* Al2Pt2NiTi in Pm: r2SCAN meta-GGA volume 14.1 Å³ per atom
* Cu3Ti5 in Im-3m: r2SCAN+rVV10 volume 14.6 Å³ per atom
* Be2Si2NAs3 in C2: r2SCAN meta-GGA volume 15.6 Å³ per atom
* Sc2Se3 in Fddd: DFT (PBEsol) volume 23.2 Å³ per atom
* Nb3Br8 in P-3m1: r2SCAN+D3(BJ)-ATM volume 26.0 Å³ per atom; vs expt.: Nb3Br8 (R-3m): volume 25.64 Å³/atom (diffraction)
* WYN3 in Ama2: HSE06 hybrid DFT volume 14.7 Å³ per atom
* rock-salt ZrN in Fm-3m: SevenNet-0 (machine-learned potential) volume 12.3 Å³ per atom; vs expt.: volume 11.99 Å³/atom (diffraction)
* rock-salt NbC: r2SCAN meta-GGA volume 11.3 Å³ per atom; vs expt.: volume 11.16 Å³/atom (diffraction)
* Mo5Ta3 in I4mm: PET-OMAD-S (machine-learned potential) volume 16.1 Å³ per atom
* NiNbHfSi2 in C2/m: r2SCAN meta-GGA volume 14.8 Å³ per atom
* Au2ScLuBa2Te6 in C2/m: AM05 volume 30.1 Å³ per atom
* Mo5Ta2Ti in I4/mmm: DFT (PBEsol) volume 15.8 Å³ per atom